DFT results

rutile tin dioxide (space group P4_2/mnm), +1% uniaxial strain parallel to [001] by HSE06@PBE → calculated direct band gap 2.652 eV; vs measured: unstrained SnO2 (P42/mnm): band gap = 3.6 eV (300 K, optical)
GeSi2 (space group C2/m), -3% uniaxial strain parallel to [100] by DFT (LDA) (remark: doubtful: the gap is so narrow that the bands may be crossed or inverted) → calculated direct band gap 0.263 eV
CuGaCl4 (space group Cmmm), at p = 4 GPa by rev-vdW-DF2 (remark: doubtful: the gap is so narrow that the bands may be crossed or inverted) → calculated direct band gap 0.141 eV
Cs2Se3 (space group Cmc21) by HSE06@PBE → calculated direct band gap 1.533 eV
InAl5Sb6 (space group P3m1) by HSE06@PBE → calculated direct band gap 1.194 eV
M'-YTaO4 (space group P2/c), +4.5% shear strain between [010] and [100] by DFT-PBE → calculated direct band gap 4.329 eV; vs measured: unstrained YTaO4 (C2/c): optical gap = 5.0 eV (single crystal, absorption edge from Tauc plots of polarized transmittance)
ordered ZnS0.5Se0.5 (space group R3m) by WC → calculated direct band gap 1.330 eV
ordered K1.5Na0.5CrO4 (space group P-3m1), -1% uniaxial strain parallel to [0001] by DFT-PBE → calculated direct band gap 2.915 eV
InAl3N4 (space group Pm) by DFT (LDA) → calculated direct band gap 2.154 eV
KLaTi2O6 (space group I-42m), (001)-plane biaxial strain: +3%, cell clamped out of plane by DFT-HSE06 → calculated direct band gap 3.245 eV
Pb2ZnSe3 (space group P3m1) by HSE06@PBE → calculated direct band gap 1.777 eV
h-boron nitride, (0001) plane strained biaxially by +2.4% by GW (G0W0@PBE) → calculated direct band gap 4.832 eV; vs measured: BN (hexagonal (layered), P63/mmc): smallest direct gap = 6.42 eV (film, 300 K, photocurrent excitation spectroscopy)
ZnSiO3 (zinc metasilicate) (space group Pnma) by HSE03 → calculated direct band gap 5.487 eV
InBNAs (space group P-6m2) by PBEsol+D3(BJ) → calculated direct band gap 0.717 eV
InAlSb2 (space group Cm), -0.75% biaxial strain in the (010) plane by HSE06@PBE → calculated direct band gap 1.074 eV
Al2S3 (aluminum sulfide) (space group R-3c), (0001) plane strained biaxially by -3% by DFT-PBEsol → calculated direct band gap 2.354 eV; vs measured: unstrained Al2S3 (α, P61): band gap = 4.1 eV (300 K)
ordered Sn0.75Si0.25O2 (space group Cmmm) by DFT-r2SCAN → calculated direct band gap 2.068 eV
ordered W0.5Mo0.5S1.5Se0.5, nanosheet by r2SCAN+rVV10 → calculated direct band gap 1.928 eV
SnSiGeO6 (space group P1), (010) plane strained biaxially by +2.4% by HSE06@PBE → calculated direct band gap 4.899 eV
Zn6SSe2Te3 (space group P3m1) by B3LYP → calculated direct band gap 1.655 eV
cubic perovskite strontium titanate, (001) plane strained biaxially by +2% by DFT-HSE06 → calculated direct band gap 3.534 eV; vs measured: unstrained SrTiO3 (perovskite, Pm-3m): smallest direct gap = 3.75 eV (ellipsometry)
InGa3Se3S (space group P3m1), +1% uniaxial strain along [0001] by PBE+D3(BJ) → calculated direct band gap 0.866 eV
ordered Cs0.5Rb0.5PbI3 (space group P4/mmm), at p = 6 GPa by DFT-HSE06 → calculated direct band gap 1.077 eV
ordered Hf0.5Zr0.5Se2 (space group C2/m) by PBE+D3(BJ) (remark: doubtful: the gap is so narrow that the bands may be crossed or inverted) → calculated direct band gap 0.126 eV
ordered GaAs0.75P0.25 (space group Pmm2) by DFT-PBEsol → calculated direct band gap 0.720 eV; vs measured: GaAs0.75P0.25 (alloy, F-43m): band gap = 1.72 eV (film, photoluminescence)
PtS (platinum(II) sulfide) (space group P4_2/mmc), (001) plane strained biaxially by -1% by optB88-vdW (remark: doubtful: the gap is so narrow that the bands may be crossed or inverted) → calculated direct band gap 0.126 eV; vs measured: unstrained PtS (P42/mmc): band gap = 0.64 eV (thermal gap)
WZ indium phosphide, -1% uniaxial strain parallel to [0001] by GW (G0W0@PBE) → calculated direct band gap 1.218 eV; vs measured: InP (P63mc): band gap = 1.42 eV (nanostructure, 300 K, photoluminescence)
InAlP2 (space group P-4m2), -1% uniaxial strain along [001] by DFT-HSE06 → calculated direct band gap 2.553 eV; vs measured: In0.5Al0.5P (zincblende random alloy, F-43m): smallest direct gap = 2.6 eV (film, low-temperature optical absorption)
Zn3S2Se (space group P3m1), -2.4% biaxial strain in the (11-20) plane by GW (G0W0@PBEsol) → calculated direct band gap 2.350 eV
ordered Al0.5In0.5N (space group P-4m2), at the lattice parameters of AlGaN2 by DFT-PBEsol → calculated direct band gap 1.705 eV; vs measured: Al0.5In0.5N (alloy, wurtzite, P63mc): optical gap = 2.56 eV (film, sputtered on sapphire, degenerate n-type 10^20-10^21 cm-3, Burstein-Moss shifted)
CdI2 (cadmium iodide), nanosheet, both in-plane lattice constants changed by -1.5% by HSE06@PBE → calculated direct band gap 3.597 eV
K2TeCl6 (space group Fm-3m), at 1 GPa by HSEsol → calculated direct band gap 3.339 eV